Formula; Space group; Theory; Volume per atom [Å3/atom]; observed
Na4Ho3YSe8; R-3m; r²SCAN+rVV10; 24.9; -
V6FePt; Amm2; r²SCAN; 13.3; -
DyNiGe3; Cmmm; r²SCAN; 17.7; -
Na4LiNi5O10; C2/m; r²SCAN+U; 9.6; -
quadruple perovskite CaCu3Mn4O12; -; r²SCAN+U; 9.3; volume 9.49 Å³/atom (diffraction)
CaPd4Al6; P-6m2; r²SCAN; 16.8; -
RaYbAgS3; C2/m; r²SCAN; 25.2; -
Y5ScAu6; Immm; r²SCAN; 22.4; -
KAgIBr6; P1; r²SCAN+rVV10; 32.3; -
Ru2ZrIn; P4/mmm; r²SCAN; 16.7; -
U2Pt2In; P4/mbm; r²SCAN; 22.6; -
V3P2; P4/m; r²SCAN; 13.1; -
YPt2Al; P6_3/mmc; r²SCAN; 18.6; -
ZrTiCoPd; P4mm; r²SCAN; 15.8; -
SrEu2SbBr3; P4/mmm; r²SCAN+rVV10; 35.9; -
Mg2PaPuO8; Cmmm; r²SCAN; 12.6; -
Ba3In2MoO9; P-3m1; r²SCAN; 14.4; -
KBa2Al2F11; I4/mmm; r²SCAN; 15.5; -
Pa2H4Te3; C2/m; r²SCAN; 16.9; -
Sc6Fe2In; Immm; r²SCAN; 21.0; -
RbNCl; P21/c; r²SCAN+rVV10; 34.5; -
Ta2As; Pnnm; r²SCAN; 17.0; -
τ-phase Tm2Ni21B6; -; r²SCAN; 10.1; volume 10.36 Å³/atom (diffraction)
CaNiSnO(PO4)2; Pnma; r²SCAN+U; 12.6; -